SOGGA gives rhombohedral MoVTi6C4 in R3m, #160 an average volume per atom of 12 A^3/atom. Experimentally, unstrained CuAu (P4/mmm) has a volume of 14.39 Å³/atom (diffraction). EAM (force field) predicts that tetra-auricupride (CuAu) (-2.4% uniaxial strain along [001]) has an average volume per atom of 14 A^3/atom. PBEsol+U+D3 predicts that hexagonal LiLuO2 in P6_3/mmc, #194 has an average volume per atom of 14 A^3/atom. Experimentally, unstrained Ga2O3 (C2/m) has a volume of 10.44 Å³/atom (273 K, diffraction). DFT (r2SCAN) predicts that α-gallium oxide in R-3c, #167 (+3% biaxial strain in the (10-10) plane) has an average volume per atom of 10 A^3/atom.